Rb4AuBr2Cl (space group P2/m) was studied in RS-DDH, where its calculated lowest direct band-gap energy E_dir equals 5.384 eV. cubic Ge1 Mg2 O4 (space group Fd-3m, cubic) (-1.5% uniaxial strain parallel to [001]) was studied in HSE06 (remark: without LO-TO splitting), where its highest optical phonon frequency at Γ equals 789 cm^-1. Experiment gives unstrained Ge1 Mg2 O4 (Fd-3m) a highest zone-centre phonon of 777 cm⁻¹ (powder, Raman).